Simulation summary

orthorhombic K2TlAs (space group Amm2, #38) was studied in DFT (r2SCAN), where its bulk modulus B0 equals 18 GPa.
Within CHGNet 0.3.0 (machine-learned potential), rhombohedral MgCoNi3O8 (space group R-3m, #166) is found to have a bulk modulus B0 of 75 GPa.
Within PET-OMat-S (machine-learned potential), monoclinic VNbO4 (space group P21/m, #11) is found to have a bulk modulus B0 of 94 GPa.
monoclinic Cu2MnSiS3Se (space group Cm, #8) was studied in DFT (PBEsol), where its bulk modulus B0 equals 83 GPa.
Within EAM (force field), Ti3Mo13 (space group Amm2) is found to have a bulk modulus B0 of 228 GPa.
Within hybrid DFT (HSE06), tetragonal ZrPd5In (space group P4/mmm, #123) is found to have a bulk modulus B0 of 142 GPa.
GaSbO4 (space group C2/m) was studied in CHGNet 0.3.0+D3(BJ) (machine-learned potential), where its bulk modulus B0 equals 141 GPa.
Within EAM (force field), auricupride (AuCu3) is found to have a bulk modulus B0 of 105 GPa. In the lab, it shows a bulk modulus of 152 GPa.
Within r2SCAN+D3(BJ), Xe (space group Fm-3m) is found to have a bulk modulus B0 of 3 GPa. Experimentally, Xe (fcc, Fm-3m) has a bulk modulus of 3.6 GPa (low temperature).
trigonal BaSrS2O8 (space group P-3m1, #164) was studied in DFT-LDA, where its bulk modulus B0 equals 72 GPa.
tetragonal ordered InP0.875Sb0.125 (space group P-4m2, #115) (with the lattice vectors of In8As7Sb) was studied in PET-OMAD-S (machine-learned potential), where its bulk modulus B0 equals 38 GPa.
rhombohedral InAl3BP5 (space group R3m, #160) was studied in PET-MAD-S 1.6 (machine-learned potential), where its bulk modulus B0 equals 85 GPa.
Within DFT (r2SCAN), zinc blende MnN is found to have a bulk modulus B0 of 291 GPa. Measurements on MnN (I4/mmm) find a bulk modulus of 173 GPa (powder, X-ray diffraction in a diamond anvil cell).
Within BEEF-vdW, KHCl2 (space group R-3m) (on the lattice of KHBr2) is found to have a bulk modulus B0 of 4 GPa.
Within DFT (PBEsol), tetragonal Cu9AuSn2 (space group P4/mmm, #123) is found to have a bulk modulus B0 of 143 GPa.
Within rVV10, GeS2 (space group P42/nmc) is found to have a bulk modulus B0 of 35 GPa. Measurements on GeS2 (amorphous) find a bulk modulus of 13.5 GPa.
orthorhombic TaRhCoPt (space group Pmmm, #47) was studied in DFT (PBEsol), where its bulk modulus B0 equals 281 GPa.
Within DFT (PBEsol), orthorhombic Cd2GeO4 (space group Pbam, #55) (with the lattice vectors of Cd2SnO4) is found to have a bulk modulus B0 of 99 GPa.
Within PET-OMAD-S (machine-learned potential), orthorhombic Au2CdGeSe2Te2 (space group Fmm2, #42) is found to have a bulk modulus B0 of 56 GPa.
rhombohedral Ba2BiBr (space group R-3m, #166) was studied in DFT (PBEsol), where its bulk modulus B0 equals 22 GPa.
Within DFT (PBEsol), tetragonal RaAgSH (space group P4/nmm, #129) is found to have a bulk modulus B0 of 49 GPa.
tetragonal VPd5Si (space group P4/mmm, #123) (with the lattice vectors of TiPd5Si) was studied in PET-OMat-S (machine-learned potential), where its bulk modulus B0 equals 157 GPa.
Within PET-OMat-S (machine-learned potential), Pu4BiPb3 (space group Pm-3m) (remark: not the ground state) is found to have a bulk modulus B0 of 47 GPa.
Mn4Fe2PbSi (space group P-4m2) was studied in SevenNet-l3i5 (machine-learned potential) (remark: doubtful: it relaxed to a cell whose proportions differ from the given one's by over 8%), where its bulk modulus B0 equals 152 GPa.